Simulation summary

Compound  Space group  System  Functional  Remark  Computed band gap [eV]  expt.
Ga3AlP2As2  Cm  (010) surface, 5.9 Å film  HSE06@PBE  -  0.90  -
Ba1 Hf1 O6 Pb1 Sr1  F-43m  -  HSE06@PBE  -  4.23  -
TiVC2  P4/mmm  (110) surface, 12.6 Å film  DFT (LDA)  -  0.00  -
LiBaPdH3  P63/mmc  -  DFT-PBE  -  1.28  -
In2 N5 Sc2 Y1  Imm2  -  r2SCAN+rVV10  -  1.40  -
(11-20) Al2 As1 Bi1 surface  R3m  d_slab = 6.4 Å  DFT-PBE  -  0.00  -
(110) rutile MgF2 surface  -  d_slab = 13.1 Å  r2SCAN+D4  -  6.97  bulk MgF2 (P42/mnm): band gap = 12.2 eV
GaN  -  (10-10) film, about 8 Å thick  PBE0@PBE  -  3.56  -
ordered PbS0.2Se0.8  Immm  -  DFT-PBE  -  0.44  -
Al5InGa2N6As2  Imm2  -  DFT-PBEsol  -  0.00  -
As3 P1  R-3m  -  rev-vdW-DF2  -  0.00  -
ordered GeS0.5Se0.5  P2_1/m  2D sheet, 1-layer  HSE06@PBE  -  1.71  bulk GeS0.5Se0.5 (alloy, Pnma): band gap = 1.38 eV (polarised absorption and photoreflectance)
(100) O3 Ru1 Sr1 surface  Pnma  d_slab = 11.0 Å  DFT-PBEsol  -  0.00  bulk O3 Ru1 Sr1 (Pnma): band gap = 0 eV (a metal, no gap)
(010) As1 Ga1 In2 P2 surface  Imm2  d_slab = 18.3 Å  HSE06@PBE  -  1.60  -
(001) B2 Co1 Ni1 surface  P2_1/m  d_slab = 5.3 Å  DFT-PBEsol  -  0.00  -
Ge1 O2  P4_32_12  -  hybrid DFT (HSE06)  -  5.12  Ge1 O2 (rutile, P42/mnm): band gap = 4.6 eV (single crystal, spectroscopic ellipsometry)
AlGa2PAs2  P1  -  HSE06@PBE  -  2.04  -
(110) O4 Ta1 W1 surface  I4_1md  d_slab = 4.9 Å  DFT-PBEsol  -  0.00  -
(010) O2 Ti1 surface  Pnma  d_slab = 9.2 Å  hybrid DFT (HSE06)  -  4.65  bulk O2 Ti1 (phase not stated): band gap = 3.0 eV (bulk)
Li1 P1 Zn1  -  (110) slab, ≈8-Å-thick layer  DFT (r2SCAN)  -  1.64  -
Ga1 S1  R-3m  2D sheet, 1-layer  DFT (LDA)  -  2.32  Ga1 S1 (3-layer polytype, R-3m): band gap = 2.55 eV (film, room-temperature photoluminescence)
Al1 O3 Y1  R-3c  -  HSE06@PBE  -  6.98  -
O2 Pb1 Sn1  P4mm  2D sheet, 1-layer  HSE06@PBE  -  3.47  -
Zr2O2STe  P21  -  B3LYP  -  2.83  -
(100) Sn1 Te1 Zr1 surface  P4/nmm  d_slab = 6.2 Å  DFT-PBE  -  0.00  -
Ge1 Pd1 Pt1  Pm  -  DFT (r2SCAN)  -  0.00  -
(110) ordered Ge0.5Si0.5O2 surface  I4_1md  d_slab = 4.3 Å  PBE0@PBE  -  5.79  -
(110) half-Heusler YNiBi surface  -  d_slab = 9.0 Å  DFT (r2SCAN)  doubtful: so small a gap may close between the k-points  0.10  -
Na2PS3  C2/m  (110) surface, 5.6 Å film  HSE06@PBE  -  4.08  -
(010) ordered In0.25Ga0.75N surface  Cm  d_slab = 6.5 Å  HSE06@PBE  -  2.33  In0.25Ga0.75N (alloy, P63mc): band gap = 2.55 eV (film, 105 nm, 295 K, optical transmission)
B2 ScRh  -  -  hybrid DFT (HSE06)  -  0.00  band gap = 0 eV (CsCl type, a metal, no gap)
zinc-blende CdS  F-43m  -  PBE0@PBE  -  2.68  band gap = 2.42 eV (sphalerite, 298 K)